DFT results

InGaSTe in P3̄m1 / r2SCAN+D3(BJ) / lowest zone-centre optic mode frequency (negative when imaginary) 19.65 1/cm
Se (selenium) in Cmme / BEEF-vdW / calculated smallest valence-to-conduction band gap at the same k-point 0.859 eV; vs experimental value: Se (P3221): smallest direct gap 1.95 eV (at an unstated temperature)
Zn3SSe2 in I-4m2, +2.4% biaxial strain in the (001) plane, other dimensions held / PBEsol / calculated smallest valence-to-conduction band gap at the same k-point 1.264 eV
NiAuIn in F-43m / HSE06 / elastic modulus C44 12.69 GPa / Voigt-Reuss-Hill Poisson ratio ν_VRH 0.431 / polycrystalline longitudinal elastic wave velocity vl 3.363 km s⁻¹ / transverse elastic wave velocity in the polycrystal 1.170 km s⁻¹ / Debye temperature derived from elastic moduli 150.5 K